Crystal  Symmetry  Case  experimental value  Functional  Remark  Result
LaPd2Si2  I4/mmm  -  -  PBE  without LO-TO splitting  top optical phonon 359 cm⁻¹
GaInPAs  R3m  -  -  PET-OMat-S (machine-learned potential)  -  volume 25 Å³ per atom
PtNiCu2  C2/m  -1.5% biaxial strain in the (010) plane  -  PBE  -  calculated band gap 0.0 eV
AuPd  R-3m  -0.5% biaxial strain in the (0001) plane  -  PET-MAD-S 1.6 (machine-learned potential)  -  volume 16 Å³ per atom
1T-SnSe₂  P-3m1  +2% biaxial strain in the (0001) plane, other dimensions held  -  LDA  -  lowest optical phonon at the zone centre (negative if imaginary) 126.9 cm⁻¹
In₅Sb₃As₂  I-4m2  -  -  vdW-DF2  -  volume 38 Å³ per atom
BiAuCs₂I₆  P4/mmm  -  -  MACE-MPA-0 (machine-learned potential)  without LO-TO splitting  top optical phonon 109 cm⁻¹
VMnC₂  P-6m2  -2% uniaxial strain along [0001]  -  LDA  -  volume 8 Å³ per atom
CoNiCu  P3m1  -  -  LDA  -  net moment 0.7 μB per atom
GeSiO₄  P3  P3 order with 50% unlike pairs  -  SevenNet-0 (machine-learned potential)  -  volume 17 Å³ per atom
SnIn₃Au₄  Pmm2  -  -  PBE  doubtful: the k-mesh, or the interpolation on it, may be too coarse  density of states within about 0.2 eV of the Fermi level 0.317 states/eV per atom
rhombohedral WS₂  -  at 1.5 GPa  WS2 (P63/mmc): highest zone-centre phonon = 438 cm⁻¹ (at 300 K, by infrared reflectance, on a pressed pellet)  GFN1-xTB (tight binding)  without LO-TO splitting  top optical phonon 449 cm⁻¹
zinc-blende ZnS  -  -  highest zone-centre phonon = 277 cm⁻¹ (Raman scattering at room temperature)  PBEsol  without LO-TO splitting  top optical phonon 279 cm⁻¹
CoIrRu₂  P3m1  -  -  PBE  -  net moment 0.4 μB per atom
Si₅Ge₃  P-43m  at 2 GPa  -  PBE  -  calculated band gap 0.5 eV
SnZnCu₂Se₄  I-42m  at 8 GPa  -  WC  -  lowest optical phonon at the zone centre (negative if imaginary) 29.67 cm⁻¹
β-V₂Mn₂O₇  -  -  -  PBE  -  net moment 0.9 μB per atom
MgCd3S2Se2  P3m1  -  -  PBE+D3(BJ)  -  mean electron mass 0.12 electron masses
Ga₆InAs₇  R3m  at 8 GPa  -  MACE-MPA-0 (machine-learned potential)  -  volume 22 Å³ per atom
Sc₄Se₃Te₃  Pm  -  -  r2SCAN  -  density of states within about 0.4 eV of the Fermi level 0.075 states/eV per atom
Sb2TeSe  P3m1  +1% biaxial strain in the (0001) plane  -  PBE+D3(BJ)  -  volume 29 Å³ per atom
ZrS₂  Pca2₁  -  -  GFN1-xTB (tight binding)  -  volume 20 Å³ per atom
AlGa₂LuO₆  R3  -  -  PBEsol  -  density 7.124 g/cm³; mean distance to the nearest neighbour 1.936 Å; lattice constant a 5.097 Å; lattice constant c 13.60 Å; mean distance from the Lu site to its 6 nearest neighbours 2.229 Å
HgRbCl₃  Pm-3m  -  -  PET-MAD-S 1.6 (machine-learned potential)  -  bulk modulus 32 GPa